DFT results

According to GGA-PBE, a (0001)-oriented phenacite-type Ge3N4 surface (6.2 Å film) has a calculated minimum direct band gap of 1.060 eV.

According to HSE06@PBE, a (100)-oriented tetragonal HfO2 surface (3.6 Å film) has a calculated minimum direct band gap of 5.600 eV. In the lab, bulk HfO2 (phase not stated) shows a smallest direct gap of 5.9 eV.

According to HSEsol, a thin film exposing the (100) face of Ba2SnPbO6 (about 9 Å thick) has a calculated minimum direct band gap of 1.765 eV.

At the GGA-PBEsol level, a (100)-oriented Cd3Hg2Se5 surface (space group I-4m2, no. 119) (6.5 Å film) shows a calculated minimum direct band gap of 0.980 eV.

According to LDA, a (110)-oriented InAlN2 surface (space group I-42d, no. 122) (10.0 Å film) has a calculated minimum direct band gap of 1.196 eV. Measurements on Al0.5In0.5N (alloy, wurtzite, P63mc) find an optical gap of 2.56 eV (film, sputtered on sapphire, degenerate n-type 10^20-10^21 cm-3, Burstein-Moss shifted).

According to TPSS, a (11-20)-oriented anti-CdCl2-type Cs2O surface (18.6 Å film) has a calculated minimum direct band gap of 1.077 eV. Experiment gives bulk Cs2O (R-3m) a smallest direct gap of 2.2 eV (powder, 4.2 K, optical absorption).

According to HSE, Bi2Sb2Te5Se (space group Cm, no. 8) has a calculated minimum direct band gap of 0.395 eV.

At the r2SCAN+rVV10 level, a (11-20)-oriented CdHg2SeTe2 surface (space group P3m1, no. 156) (6.9 Å film) shows a calculated minimum direct band gap of 1.242 eV.